Calculated properties

Within r²SCAN, hexagonal Gd2O3 (P-3m1) (-1.5% uniaxial strain along [1-100]) (remark: without LO-TO splitting) is found to have a highest Γ-point phonon frequency of 481 cm⁻¹. When unstrained Gd2O3 (Ia-3) is measured, the highest zone-centre phonon is 569 cm⁻¹ (powder, Raman).
KLaTa2O6 (P4/mmm) was studied in MACE-MPA-0 (machine-learned potential) (remark: without LO-TO splitting), where its highest Γ-point phonon frequency equals 596 cm⁻¹.
LaPb2 (P6/mmm) was studied in GGA-PBEsol (remark: without LO-TO splitting), where its highest Γ-point phonon frequency equals 91 cm⁻¹.
Within MACE-MPA-0 (machine-learned potential), OsCoNiSi6 (Imm2) (remark: without LO-TO splitting) is found to have a highest Γ-point phonon frequency of 378 cm⁻¹.
Within MACE-MPA-0 (machine-learned potential), CrFeCo2N4 (Cm) (remark: without LO-TO splitting) is found to have a highest Γ-point phonon frequency of 457 cm⁻¹.
Within EAM (force field), CuMg (Pm-3m) (+2.25% shear strain between [001] and [110]) (remark: without LO-TO splitting) is found to have a highest Γ-point phonon frequency of 274 cm⁻¹.
Within MACE-MPA-0 (machine-learned potential), HfMoZr2S8 (C2/m) (remark: without LO-TO splitting) is found to have a highest Γ-point phonon frequency of 318 cm⁻¹.
zinc-blende GaAs (F-43m) was studied in GFN1-xTB (tight binding) (remark: without LO-TO splitting), where its highest Γ-point phonon frequency equals 213 cm⁻¹. Experiment gives it a highest zone-centre phonon of 267.5 cm⁻¹ (zone-centre TO phonon).